Computed values

A film with its surfaces parallel to the (10-10) planes of Au5Al (about 13 Å thick ({11-20} on the underlying hexagonal axes)) was studied in DFT (r2SCAN), where its density of states within about 0.2 eV of the Fermi level equals 0.301 states/eV per atom.

Within PET-OMat-S (machine-learned potential), InGa2N2As (Imm2, No. 44) is found to have a shear modulus (Hill average) of 47.79 GPa, a Young's modulus (Hill average) of 123.7 GPa, a Poisson's ratio (Hill average) of 0.294, a Vickers hardness (empirical estimate) of 7.216 GPa, a longitudinal speed of sound in a polycrystal of 5.241 km/s and a transverse speed of sound in a polycrystal of 2.829 km/s.

BiInF6 (R-3, No. 148) was studied in DD-PBE0, where its theoretical widest gap near the Fermi level equals 7.872 eV and its theoretical gap between filled and empty levels equals 7.872 eV.

A neutral Ga-on-Ge antisite in LaIr2GaGe (P4/nmm, No. 129) (30-atom cell) was studied in HISS, where its density of states within about 0.4 eV of the Fermi level equals 0.428 states/eV per atom.

SrIn4Ga3 (P4/mmm, No. 123) was studied in DFT (PBEsol), where its density of states within about 0.4 eV of the Fermi level equals 0.343 states/eV per atom.

A Be-for-Ga substitution in hexagonal YGaO3 (P63cm, No. 185) (1 in 6) was studied in hybrid DFT (HSE06), where its theoretical widest gap near the Fermi level equals 2.907 eV, its theoretical gap between filled and empty levels equals 1.941 eV, its net spin moment of the cell equals 1 μB and its largest spin moment on one atom equals 0.613 μB.

Within HSE12s, the (110) surface of NbMo3 (Fm-3m) (6.7 Å film) is found to have a work function of 4.71 eV.

A Te-for-Cl substitution (site 1 of 3) in WCl4 (C2/m, No. 12) (1 in 24) was studied in DFT (LDA) (remark: doubtful: it includes the strain energy of another functional's geometry), where its substitution energy equals 1.48 eV.

SnO2 (P-3m1, No. 164) was studied in optB88-vdW, where its volume equals 13.8 Å³ per atom. When SnO2 (P42/mnm) is measured, the volume is 11.91 Å³/atom (diffraction).

SrCa2Zn2Ga7 (R-3m) was studied in DFT (PBEsol), where its formation energy equals -0.39 eV per atom.

Within vdW-DF3-opt2, VMo (Fd-3m, No. 227) is found to have a density of states within about 0.4 eV of the Fermi level of 0.872 states/eV per atom.

V substituting for Nb in NbReS4 (P-1) (1 in 6) was studied in rev-vdW-DF2 (remark: doubtful: it includes the strain energy of another functional's geometry), where its substitution energy equals 0.28 eV.

Within DFT (r2SCAN), a neutral C interstitial in Pd5AuIn6 (P2/m) (24-atom cell) is found to have a density of states within about 0.4 eV of the Fermi level of 0.270 states/eV per atom.

A neutral vacant Pd site (site 3 of 4) in YNb2Pd9 (I4/mmm, No. 139) (24-atom cell, from the pure elements) was studied in DFT (r2SCAN), where its formation energy equals 1.87 eV.

Within DFT (PBEsol), BaCuSeF (100) (P4/nmm, No. 129) (6.2 Å film) is found to have an ionization potential of 3.12 eV. Experiment gives BaCuSeF (P4/nmm) an ionisation energy of 5.17 eV (film, XPS/UPS).

A 2D sheet of GeS (P3m1, No. 156) (3 layers) was studied in HSEsol, where its theoretical band gap equals 0.89 eV. In the lab, GeS (Pnma) shows a band gap of 1.6 eV (nanostructure, 60 layers, absorption edge).

Ag5Cu4 (100) (Fmm2, No. 42) (7.8 Å film) was studied in DFT (r2SCAN), where its surface energy equals 1.20 J/m².

Fe substituting for In in InSiTe3 (P-31m) (1 in 6) was studied in rVV10, where its net spin moment of the cell equals 1 μB and its largest spin moment on one atom equals 1.087 μB.

Within HISS, FePtCu (010) (Imm2, No. 44) (9.1 Å film) is found to have a work function of 4.44 eV.

Within rVV10, Pt4S3Se3Te2 (Cm) is found to have a volume of 21.9 Å³ per atom.

KScSeTe (11-20) (R3m, No. 160) (6.1 Å film) was studied in hybrid DFT (HSE06), where its theoretical smallest direct gap equals 1.929 eV.

MnAsS4 (C2/m, No. 12) was studied in DFT (LDA), where its net magnetic moment equals 0.33 μB per atom.

A 2D sheet of UO2Br was studied in DFT (r2SCAN), where its net magnetic moment equals 0.25 μB per atom.

Within DFT (PBEsol), NaCl-type NpSe (110) (10.1 Å film) is found to have a mean distance to the nearest neighbour of 2.816 Å, a distance between the film's outermost nuclei of 8.319 Å and a shortest distance between two atoms of 2.771 Å.